Simulation summary

Crystal  Space group  Case  Method  Remark  ΔHf [eV/atom]  experimental value
Dy3Ga5O12  Ia-3d  -  r²SCAN+D4  -  -2.89  -
1T-stannic selenide  -  -  RPBE  it relaxed far from the starting structure  -0.30  formation enthalpy = -124.7 kJ/mol (298 K)
forsterite (dimagnesium silicate)  -  -  r²SCANh  -  -3.10  formation enthalpy = -2174.4 kJ/mol (forsterite, 298 K, assessed for consistency with phase equilibria)
CoCO3 (cobaltous carbonate)  R-3c, rhombohedral  r2SCAN+U relaxed structure  RPA  from ferromagnetic hcp Co and O₂ molecules  -1.40  formation enthalpy = -723 kJ/mol
K3GdF6  P21/c  -  PBE+D3  -  -3.35  -
L21 Co2TiSn  -  -  r2SCAN  -  -0.37  formation enthalpy = -154 kJ/mol, or -0.398 eV/atom (powder, 298 K, high-temperature direct synthesis calorimetry)
wadeite-type potassium tetrasilicate  -  -  PBEsol  -  -2.71  K2Si4O9 (phase not stated): formation enthalpy = -1035 kcal/mol (298 K, crystalline, from the elements)
B2 TiCo  Pm-3m  -  PBE+D3  -  -0.42  formation enthalpy = -82.6 kJ/mol, or -0.428 eV/atom (298 K, direct synthesis calorimetry)
cubic double perovskite barium zinc tungstate  -  -  HSE06+D3  -  -2.60  -
Ni3Sn-type lanthanum trialuminide  P63/mmc, hexagonal  -  HSE06  -  -0.53  formation enthalpy = -176 kJ/mol (powder, direct calorimetry)
hexagonal lithium iodate  -  -  r²SCAN0  -  -0.93  formation enthalpy = -120.31 kcal/mol (298 K)
Na2SO3 (disodium sulfite)  P-3, trigonal  -  B3LYP  -  -1.77  formation enthalpy = -1090 kJ/mol (trigonal, 298 K)
chalcopyrite CdGeP2  I-42d  -  HSEsol  -  -0.15  formation enthalpy = -97.2 kJ/mol
spinel ZnCr2S4  Fd-3m  -  PBEsol  -  -0.77  -
thallium tantalum sulfide TlTaS3  Pnma, orthorhombic  -  r²SCAN-L  -  -0.96  -
magnetite (triiron tetraoxide)  Fd-3m, cubic  -  PBE+D3  D3 may have made this false  -1.30  formation enthalpy = -1118.4 kJ/mol (magnetite, 298.15 K)
Ag2VI3O11  Pbca  -  PBE0  -  -0.63  -
indium aluminum phosphide InAlP2  I-42d, tetragonal  -  optB86b-vdW  -  -0.43  -
thallium cadmium iodide Tl4CdI6  P4/mnc, tetragonal  -  r²SCANh  -  -0.79  -
AuSe (gold monoselenide)  C2/m, monoclinic  -  MACE-MPA-0 (a learned potential that was trained on PBE), at its own relaxed structure and not DFT's  -  -0.12  formation enthalpy = -7.9 kJ/mol (monoclinic, 298 K)
BaCuSF (barium copper sulfide fluoride)  P4/nmm, tetragonal  -  r²SCAN+D4  -  -2.29  -
Heusler Ru2TiSn  -  -  r²SCAN+D3  -  -0.68  -
CeCo3B2  P6/mmm  -  PBE+D3  -  -0.53  -
wakefieldite-(Nd) (neodymium orthovanadate)  -  -  LAK  -  -3.30  -